Simulation summary

1. iridium nickel silicide (Ir₂NiSi₆) [I4/mmm]: optB88-vdW atomic volume 15 Å³/atom
2. Ba2ZrPbO6 [Fm-3m], +1.5% biaxial strain in the (111) plane: PBEsol (remark: doubtful) hole effective mass mh* harmonically averaged over directions 1.272 m0
3. ruthenium cobalt nickel silicide (RuCo₂NiSi₈) [P2/m], (100) biaxial strain, ε∥ = -3.6%, ε⊥ = 0: WC theoretical bandgap energy 0.0 eV
4. ZnPtO3 [Cmcm], at 4 GPa: PBE electron effective mass 1.01 m0
5. nickelous oxide (NiO) [R3̄m]: PBE atomic volume 9 Å³/atom [experiment: NiO (Fm-3m): volume 9.12 Å³/atom (diffraction)]
6. magnesium lanthanum tantalum oxide (Mg₂LaTaO₆) [R3̄], (0001) biaxial strain, ε∥ = +2%, ε⊥ = 0: MACE-MPA-0 (machine-learned potential) energy relative to the unstrained structure 11.72 meV/atom, average in-plane stress (tensile positive) 6.788 GPa
7. AlBGaN₃ [P6₃mc]: optB88-vdW (remark: doubtful: it includes the strain energy of another functional's geometry) formation energy per atom -0.5 eV/atom
8. ordered In₁.₅Ga₀.₅O₃ [R3], +1.5% [112̄0]/[0001] shear strain: LDA theoretical smallest direct gap 1.077 eV
9. Cd₃MgSe₂Te₂ [P3m1]: PBE+D3 electron effective mass 0.09 m0
10. cubic strontium difluoride, (110) biaxial strain, ε = +0.5%: PBEsol static k value 7 [experiment: unstrained SrF2 (Fm-3m): static permittivity 6.5 (300 K, at 500 Hz-100 GHz)]
11. potassium tantalum bismuth oxide (K₂TaBiO₆) [P4/mmm]: PBEsol (remark: doubtful) density of states within about 0.2 eV of the Fermi energy 0.211 states/eV per atom
12. Ir11Ni [P-6m2], at 4 GPa: PBE atomic volume 14 Å³/atom
13. In3AlO6 [R3]: PBEsol static k value 13
14. strontium vanadium rhenium oxide (Sr₄VRe₂O₁₂) [R3̄]: PBE+U formation energy per atom -2.8 eV/atom
15. zincblende indium monophosphide, (001) biaxial strain, ε∥ = +3%, ε⊥ = 0: CHGNet 0.3.0 (machine-learned potential) minimum optical phonon frequency ω_min at the Γ point (imaginary modes negative) 182.7 cm⁻¹
16. hafnium zirconium titanium oxide (HfZrTi₂O₈) [C222], (001) biaxial strain, ε = +4.5%: PBE a-axis length 5.786 Å, unit cell dimension b 10.66 Å, unit cell dimension c 5.248 Å, mass density 5.061 g/cc, average distance from each atom to its closest neighbor 2.023 Å, shortest Ti–neighbor distance in the first coordination shell 2.004 Å
17. zirconium silicon sulfide (ZrSiS) [P4/nmm], (001) biaxial strain, ε = -2.4%: PBEsol atomic volume 16 Å³/atom [experiment: unstrained ZrSiS (P4/nmm): volume 16.86 Å³/atom (diffraction)]
18. ReSSe [P6̄m2]: PBE+D3(BJ) bulk modulus 39 GPa
19. LiNbO3-type zinc metagermanate, (0001) biaxial strain, ε = -1%: PBEsol electron effective mass 0.23 m0
20. AgMnSi [F-43m]: PBEsol magnetization M 1.3 Bohr magnetons per atom
21. SSeTeZn₃ [P3m1]: PW91 bulk modulus 55 GPa
22. BaSrTi2O6 [Amm2]: PBEsol atomic volume 12 Å³/atom
23. magnesium tin nitride (MgSnN₂) [R3m]: PET-OMAD-S+D3(BJ) (machine-learned potential) minimum optical phonon frequency ω_min at the Γ point (imaginary modes negative) 120.4 cm⁻¹
24. lutetium indium nitride (LuInN₂) [P3m1]: PET-OMAD-S (machine-learned potential) minimum optical phonon frequency ω_min at the Γ point (imaginary modes negative) 85.77 cm⁻¹